compound, symmetry, theory, result, experiment
demicheleite-(Br) (BiSBr), -, rev-vdW-DF2, volume 27.4 Å³/atom, volume = 26.00 Å³/atom (diffraction)
lithium palladium hydride Li2PdH3, R-3m, r2SCAN, energy of formation -0.34 eV/atom, -
ThSbSe, P4/nmm, "r2SCAN+rVV10, from the optical spectrum", plasma energy of the free electrons 4.57 eV, -
Ce3GeO8, I-42m, DD-r2SCANH with spin-orbit coupling, excess of the least direct gap over the band gap by DD-r2SCANH 0.00 eV, -
ThOTe, P4/nmm, HSE06, calculated least direct gap 1.42 eV, "optical gap = 1.45 eV (at an unstated temperature, by optical absorption, on a single crystal)"
platinum indium silicide Pt5InSi, P4/mmm, r2SCAN with the coupling to phonons, Sommerfeld coefficient γ in r2SCAN 9.49 mJ/(mol K²), -
cesium barium arsenide Cs4BaAs2, P4_2/mcm, r2SCAN+rVV10, density-of-states mass of the electrons 0.26 mₑ; electron mass in the lightest direction 0.22 mₑ; electron mass in the heaviest direction 0.31 mₑ; electrons' distance to the next band at their edge 0.68 eV; density-of-states mass of the holes 1.41 mₑ; hole mass in the lightest direction 0.93 mₑ, -
platinum zinc germanide Pt4Zn3Ge5, P-43m, r2SCAN, volume 17.6 Å³/atom, -
cesium silver iodide Cs2AgI5, Pm, "an independent-particle absorption spectrum (r2SCAN+rVV10, shifted to HSE06's gap)", birefringence at 589 nm 4.443; refractive index at 589 nm 3.95; calculated height of the onset of absorption above the band gap 0.11 eV, -
BiSbCI2, P3m1, r2SCAN+rVV10, net moment 0.00 μB/atom, -
half-Heusler LuPdBi, -, r2SCAN, mean absorption of a small sphere in water from 400 to 700 nm 9.2 μm² per μm³, -
intermetallic SrMg2Bi2, P-3m1, r2SCAN, volume 32.1 Å³/atom, -
GdIrH6, F-43m, r2SCAN, density 7.13 g/cm³; energy above competing phases -139 meV/atom; cohesive energy 3.71 eV/atom, -
CaSbO2I, P21/m, r2SCAN+rVV10, bulk modulus 51 GPa, -
Cu2ZnSiS4, Pmn2_1, HSE06, calculated least direct gap 2.64 eV; density 3.95 g/cm³; energy above competing phases -24 meV/atom, "smallest direct gap = 3.32 eV (wurtz-stannite, 300 K), density = 3.964 g/cm³ (orthorhombic, calculated from X-ray cell)"
brucite Mg(OH)2, -, r2SCAN, calculated band gap 5.19 eV, -
MoO3·2H2O, P21, HSE06, calculated least direct gap 3.58 eV, -
GaAlBr4, Pnna, r2SCAN+D4, net moment 0.00 μB/atom, -
mercury indium selenide HgIn2Se4, Pc, r2SCAN+rVV10, "hole mass in the heaviest direction 1.42 mₑ; holes' distance to the next band at their edge 0.04 eV; electrons' least distance to the next band, among the states near their edge 0.84 eV; holes' least distance to the next band, among the states near their edge 0.00 eV; distance from the electrons' edge to the other spin's 0.00 eV; distance from the holes' edge to the other spin's 0.00 eV", -
thallium aluminum fluoride Tl3AlF6, I4/mmm, HSE06, "electronic permittivity 2.84; lowest optical vibration at Γ -100 cm⁻¹; highest vibration at Γ, with the longitudinal shift 632 cm⁻¹", -
bismuth gallium sulfide BiGaS2, Fd-3m, r2SCAN+D4, density 6.09 g/cm³; energy above competing phases 300 meV/atom; states at Fermi level 0.01 per eV per atom, -
SbAs3S6, P-1, r2SCAN+rVV10, density 3.68 g/cm³; energy above competing phases 10 meV/atom; cohesive energy 3.24 eV/atom, -
RbAsTe2, R-3m, r2SCAN, net moment 0.00 μB/atom, -
intermetallic LiNbRhTl, F-43m, HSE06, calculated band gap 1.29 eV, -